- L12 TiPd3: r2SCAN volume 14.8 Å³ per atom [experimental value: volume = 13.94 Å³/atom (diffraction)]
- Sr(SCN)2 [C2/c]: HSE06 volume 19.7 Å³ per atom [experimental value: volume = 19.12 Å³/atom (diffraction)]
- Nb2Ge [Pnma]: r2SCAN volume 17.1 Å³ per atom
- Mg16Sn15RuO48 [R3]: r2SCANh volume 11.1 Å³ per atom
- PtCu6 [R-3m]: r2SCAN volume 12.1 Å³ per atom
- tetradymite (Bi2Te2S): r2SCAN+rVV10 volume 32.0 Å³ per atom [experimental value: volume = 32.29 Å³/atom (diffraction)]
- Sc2CdN [P6_3/mmc]: r2SCAN volume 17.0 Å³ per atom
- Y2CoRu3 [R-3m]: r2SCAN volume 17.1 Å³ per atom
- CsAg3Ta12O32 [P222]: HSE06 volume 11.2 Å³ per atom
- HfPtZn [Pnma]: PBEsol volume 16.8 Å³ per atom
- Hf6Cu7Zn16 [Fm-3m]: r2SCAN+rVV10 volume 14.4 Å³ per atom
- Fe4Co [I4/m]: r2SCAN volume 11.5 Å³ per atom
- LiBaGe2 [Pnma]: r2SCAN+rVV10 volume 25.3 Å³ per atom
- Zr3Si2 [P4/mbm]: PBEsol volume 18.2 Å³ per atom
- Ag2MgSiSe4 [I-4]: HSE06 volume 25.3 Å³ per atom
- CaTiAs2 [R-3m]: r2SCAN volume 21.2 Å³ per atom